DFT results

| crystal | space group | system | theory | remark | result | measured |
|---|---|---|---|---|---|---|
| PtNi3Al4 | R3 | at 6 GPa | DFT (PBEsol) | - | unit-cell parameter a 6.511 Å; length of lattice vector c 8.023 Å; mass density 8.101 g/cm³; average distance from each atom to its closest neighbor 2.398 Å; minimum distance from Pt to its nearest neighbors 2.463 Å; d_max from Pt to its first coordination shell 2.850 Å | - |
| GeSnO2 | - | sheet | DFT (PBEsol) | doubtful | ionisation energy 5.2 eV | - |
| AlB6N7 | Fmm2 | - | DFT (LDA) | doubtful: it includes the strain energy of another functional's geometry | E_f -1.3 eV atom⁻¹ | - |
| Bi2Te3 (bismuth telluride) | R-3m | -0.75% biaxial strain parallel to (0001) | PBE+D3(BJ) | - | cell volume per atom 33 Å³/atom | unstrained Bi2Te3 (R-3m): volume = 33.95 Å³/atom (diffraction) |
| Mo2SbTe3 | P3m1 | in the Bi2SbTe3 lattice | PBE+D3(BJ) | - | average distance from each atom to its closest neighbor 2.798 Å; mean first-shell distance at the Mo site 2.778 Å | - |
| La2NiGeO6 | P4/mmm | - | DFT (LDA) | doubtful: it includes the strain energy of another functional's geometry | E_f -2.6 eV atom⁻¹ | - |
| MgZn7O8 | Pm | -1.6% biaxial strain in the (010) plane | DFT (PBE) | - | d_max from O to its first coordination shell 2.007 Å; strain perpendicular to the (010) plane 1.740 % | - |
| GaBN2 | R3m | at a pressure of 20 GPa | DFT (r2SCAN) | - | m_h* (harmonic average over directions) 0.609 mₑ | - |
| vacancy-ordered double perovskite cesium hexachloropalladate(IV) | - | in the Cs2PdBr6 lattice | DFT (PBEsol) | without LO-TO splitting | maximum zone-center phonon frequency (no LO-TO splitting) 335 cm-1 | unstrained Cs2PdCl6 (Fm-3m): highest zone-centre phonon = 338 cm⁻¹ (powder, far-infrared ATR peak) |
| rutile WO2 | P42/mnm | - | DFT (r2SCAN) | - | C33 553.7 GPa; C44 160.7 GPa; Poisson's ratio (Hill) 0.280 | - |
| LiPtAl2 | Fm-3m | - | DFT (r2SCAN) | - | DOS within ~0.2 eV of E_F 0.228 states/eV per atom; average v_F 10.50 10⁵ m/s | - |
| WMoS4 | - | sheet, +3% uniaxial strain in its plane, at right angles to a shortest lattice vector | PET-OMat-S (machine-learned potential) | without LO-TO splitting | maximum zone-center phonon frequency (no LO-TO splitting) 442 cm-1 | - |
| InGaSe2 | P-6m2 | - | DFT (LDA) | doubtful: it includes the strain energy of another functional's geometry | E_f -0.5 eV atom⁻¹ | - |
| AgAsO2 | P4mm | in the AgSbO2 lattice | PBE+D3(BJ) | - | average v_F 2.268 10⁵ m/s | - |
| Sn2GeSiO8 | Cmm2 | -4.5% axial strain in the [001] direction | DFT (PBEsol) | - | d_max from O to its first coordination shell 2.046 Å; strain averaged over the two transverse directions 1.642 % | - |
| 4H-SiC | P63mc | started as P63mc (form 1) | hybrid DFT (HSE06) | - | calculated electronic band gap 3.2 eV | band gap = 3.23 eV (4H, 300 K) |
| LiBiI4 | Imma | -0.5% biaxial strain parallel to (001) | DFT (PBE) | - | CBM effective mass 0.39 mₑ | - |
| HfMoN2 | P-3m1 | - | PW91 | - | average v_F 3.923 10⁵ m/s | - |
| Al4TeSeS2 | P3m1 | - | rVV10 | - | cell volume per atom 25 Å³/atom | - |
| Ni5FeSn2 | Amm2 | at a pressure of 15 GPa | DFT (PBEsol) | - | unit-cell parameter a 4.122 Å; b-axis length 5.146 Å; length of lattice vector c 8.868 Å; mass density 10.36 g/cm³; average distance from each atom to its closest neighbor 2.461 Å; mean distance between the nickel site and the 12 closest atoms 2.547 Å | - |
| WSTe | Cm | -0.8% axial strain in the [100] direction | PBE+D3(BJ) | - | d_max from S to its first coordination shell 2.441 Å; strain averaged over the two transverse directions 0.074 % | - |
| Pb3HfTi2O9 | Cmmm | - | DFT (PBEsol) | - | CBM effective mass 0.72 mₑ | - |
| HfZrTi2Ge4Si4 | C222 | +1.5% uniaxial strain along [010], other dimensions held | LAK | - | calculated electronic band gap 0.0 eV | - |
| AlGaN2 | P3m1 | - | DFT (PBE) | - | cell volume per atom 11 Å³/atom | - |
| CaZrO2Se | P4/mmm | - | DFT (PBEsol) | - | cell volume per atom 18 Å³/atom | - |
| HfTa4C5 (tetratantalum hafnium pentacarbide) | C2/m | -0.8% axial strain in the [010] direction | DFT (PBEsol) | - | unit-cell parameter a 10.52 Å; b-axis length 3.136 Å; length of lattice vector c 7.764 Å; mass density 14.36 g/cm³; average distance from each atom to its closest neighbor 2.220 Å; minimum distance from Hf to its nearest neighbors 2.260 Å | - |
| Ga7AlP8 | P-4m2 | +2.4% biaxial strain in (001), no Poisson relaxation | GFN1-xTB (tight binding) | - | strain-induced change in total energy 11.82 meV/atom; half-trace of the in-plane stress tensor (compression negative) 3.348 GPa | - |
| Zn4GeSiO8 | I-4 | +4.5% [100] uniaxial strain, lateral dimensions fixed | DFT (PBEsol) | - | CBM effective mass 0.28 mₑ | - |
| alpha-quartz silica | - | +2% axial strain in the [0001] direction | DFT (PBEsol) | - | strain averaged over the two transverse directions -0.112 % | - |
| YSc4N5 | C2/m | - | r²SCANh | - | calculated electronic band gap 1.0 eV | - |
| Zn3HgTe4 | P63mc | - | MACE-MPA-0 (machine-learned potential) | without LO-TO splitting | maximum zone-center phonon frequency (no LO-TO splitting) 164 cm-1 | - |
| TiTaRuCu | F-43m | - | DFT (PBE) | - | DOS within ~0.2 eV of E_F 0.810 states/eV per atom; average v_F 2.642 10⁵ m/s | - |